We ran PW91 on ordered K0.5Li0.5TaO3 (space group R3) (under an applied pressure of 9 GPa) and found that its theoretical Eg is 3.09 eV. When a sheet of MoTe2 (-0.5% biaxial strain in its plane) is calculated with DFT (LDA), the min. optical phonon freq. at Γ (imag. as negative) is 119.7 cm⁻¹. When SnSi4C5 (space group I-4m2) is calculated with DFT-PBE, the min. optical phonon freq. at Γ (imag. as negative) is 139.0 cm⁻¹. When Al3InN4 (space group P63mc) (+1% biaxial strain in the (0001) plane) is calculated with DFT-PBEsol, the out-of-plane strain normal to (0001) is -0.599 %. When ordered Hf0.2Ti0.8N (space group R-3m) is calculated with BLYP (remark: doubtful: it includes the strain energy of another functional's geometry), the E_form is -1.88 eV per atom. When Al5InN5P (space group P3m1) is calculated with DFT-PBEsol, the min. optical phonon freq. at Γ (imag. as negative) is 58.05 cm⁻¹. When cubic potassium hexabromostannate (space group Fm-3m) (using the K2SeBr6 cell parameters) is calculated with DFT-PBE, the conduction-band effective mass is 0.29 mₑ. When InSbSe3 (space group R3m) is calculated with MACE-MPA-0+D3(BJ) (machine-learned potential), the min. optical phonon freq. at Γ (imag. as negative) is 41.93 cm⁻¹. We ran DFT-HSE06 on a two-dimensional (2D) nanosheet of AsSbSeTe2 (strained +1.5% along both in-plane axes) and found that its theoretical Eg is 0.91 eV. When ordered Sn0.5Ge0.5Sb2Te4 (space group C2/m) (ε_biax = +2% in the (100) plane, all other strains zero) is calculated with rev-vdW-DF2, the energy relative to the unstrained structure is 7.145 meV/atom and the mean in-plane stress σ∥ (positive = tensile) is 1.732 GPa. As measured, WSSe (alloy, P63/mmc) has an optical gap of 1.77 eV (1 layer, micro-photoluminescence peak). We ran DFT (LDA) on WSSe (space group P-6m2) (using the ReSSe cell parameters) and found that its theoretical minimum direct energy gap is 1.157 eV. We ran DFT-PBEsol on ordered KCl0.5Br0.5 (space group R-3m) and found that its static dielectric constant κ is 5.3. When unstrained TaC (Fm-3m) is measured, the volume is 11.04 Å³/atom (diffraction). When rock-salt tantalum carbide (space group Fm-3m) (ε_biax = -1% in the (001) plane) is calculated with PET-OMat-S (machine-learned potential), the mean atomic volume is 11.1 Å^3/atom. When D022 TaAl3 (space group I4/mmm) is calculated with PET-MAD-S 1.6 (machine-learned potential) (remark: without LO-TO splitting), the highest phonon wavenumber at q = 0 (without LO–TO splitting) is 357 cm⁻¹. When ordered Hf1.5Zr0.5CN (space group Pm) (+0.5% [001] uniaxial strain) is calculated with MACE-MPA-0 (machine-learned potential), the mean atomic volume is 12.1 Å^3/atom. We ran DFT-PBEsol on MnVB (space group Fmmm) (using the NbMnB cell parameters) and found that its total magnetic moment per atom is 0.29 μ_B/atom.